When ZnSnSSe (P63mc) is calculated with MS-PBEl, the electron effective mass is 0.45 m₀. When AgCu2MnSe4 (Ama2) is calculated with hybrid DFT (HSE06), the maximum spin magnetic moment on a single atom is 4.117 μ_B. When SiCl3 (R-3, No. 148) (biaxially strained by -2.4% in the (0001) plane) is calculated with optB88-vdW (remark: doubtful), the electron effective mass is 1.33 m₀. We ran DFT (LDA) on the Cr-Mo compound Cr4Mo3 (C2/m, No. 12) and found that its density of states within about 0.2 eV of the Fermi energy is 0.775 states/eV per atom. We ran rev-vdW-DF2 on VTe2 (P63mc) (+0.75% biaxial strain in the (0001) plane) and found that its mean atomic volume is 25.3 A^3/atom. Experimentally, unstrained VTe2 (C2/m) has a volume of 24.47 Å³/atom (diffraction). We ran DFT-PBEsol on Sr2PtAuZn12 (I4/mmm) and found that its mean atomic volume is 18.8 A^3/atom. We ran SevenNet-0 (machine-learned potential) on thallium copper titanium selenide (Tl2Cu2TiSe4) (C2/m, No. 12) and found that its mean atomic volume is 23.0 A^3/atom. When the Na-Ni-In compound NaNi2In2 (C2/m, No. 12) (with the lattice vectors of SrNi2In2) is calculated with hybrid DFT (HSE06), the Debye temperature from elastic constants is 218.7 K. When europium cobalt arsenide (EuCo4As3) (P4/mmm, No. 123) (with the lattice vectors of EuCo4P3) is calculated with PBEsol+SOC, the density of states within about 0.2 eV of the Fermi energy is 0.624 states/eV per atom, the maximum spin magnetic moment on a single atom is 6.419 μ_B and the maximum magnitude of the site-projected orbital moment is 0.324 μ_B. We ran r2SCAN0 on Bi2O2Se (I4/mmm, No. 139) (+1.5% [100] uniaxial strain) and found that its calculated band-gap energy is 1.91 eV. We ran DFT (r2SCAN) on barium niobium molybdenum oxide (Ba2NbMoO6) (Fm-3m, No. 225) (at a pressure of 10 GPa) (remark: not the ground state; doubtful) and found that its maximum spin magnetic moment on a single atom is 1.357 μ_B. When C6H14Cl4CoN2 (P2_1/c, No. 14) is calculated with r2SCAN+rVV10, the ΔE_f is -0.39 eV per atom. When Heusler VCo2Si is calculated with hybrid DFT (HSE06), the calculated band-gap energy is 0.00 eV. We ran hybrid DFT (HSE06) on CrWB8 (Pmn21) (at 8 GPa) and found that its density of states within about 0.4 eV of the Fermi energy is 0.073 states/eV per atom. When Ti4MoGeSi2 (Imm2, No. 44) (biaxially strained by -1.2% in the (001) plane) is calculated with HISS, the mean atomic volume is 14.7 A^3/atom. When the Ti-Cu compound Ti3Cu4 (I4/mmm, No. 139) is calculated with PBEsol+SOC, the density of states within about 0.2 eV of the Fermi energy is 0.522 states/eV per atom, the maximum spin magnetic moment on a single atom is 0.288 μ_B and the maximum magnitude of the site-projected orbital moment is 0.003 μ_B. As measured, it has an ordered moment of 0.17 μB (single crystal, for Ti, 5 K, single-crystal neutron diffraction).